rSCAN gives anatase TiO2 in I4_1/amd a formation energy per atom of -3.4 eV atom⁻¹. Experiment gives it a formation enthalpy of -939.7 kJ/mol (anatase, 298 K).
SevenNet-l3i5+D3(BJ) (machine-learned potential) gives rhombohedral ordered Sc0.8Ga0.2N in R-3m a formation energy per atom of -1.7 eV atom⁻¹.
AM05 predicts that delta-NbN has a formation energy per atom of -1.3 eV atom⁻¹. Experimentally, NbN (phase not stated) has a formation enthalpy of -235.9 kJ/mol (298 K).
r2SCAN meta-GGA gives cubic cadmium oxide CdO in Fm-3m a formation energy per atom of -1.3 eV atom⁻¹. As measured, it has a formation enthalpy of -258.4 kJ/mol (cubic, 298 K).
revTPSS predicts that GaAl3O6 in R32 (remark: doubtful: it includes the strain energy of another functional's geometry) has a formation energy per atom of -2.8 eV atom⁻¹.
DFT (PBE) gives hexagonal thulium vanadium nickel boride TmVNi3B in P6/mmm a formation energy per atom of -0.4 eV atom⁻¹.
MACE-MPA-0 (machine-learned potential) predicts that orthorhombic tin lead germanide SnPb3Ge4 in Pmm2 has a formation energy per atom of 0.2 eV atom⁻¹.
DFT-LDA gives WNbSi2 in Pmc21 (remark: doubtful: it includes the strain energy of another functional's geometry) a formation energy per atom of -0.3 eV atom⁻¹.
r2SCAN meta-GGA predicts that Ga4As3P in P-43m has a formation energy per atom of -0.5 eV atom⁻¹.
r2SCAN meta-GGA gives tetragonal intermetallic Co2FeAl in P4/mmm (remark: doubtful: it includes the strain energy of another functional's geometry) a formation energy per atom of -0.4 eV atom⁻¹. In the lab, Co2FeAl (alloy, Pm-3m) shows a formation enthalpy of -90 kJ/mol (298 K, high-temperature direct synthesis calorimetry).
MACE-MPA-0 (machine-learned potential) predicts that La2LuYO6 in Pm has a formation energy per atom of -3.6 eV atom⁻¹.
DFT-LDA gives trigonal ZrPtS2Se2 in P3m1 (remark: doubtful: it includes the strain energy of another functional's geometry) a formation energy per atom of -1.0 eV atom⁻¹.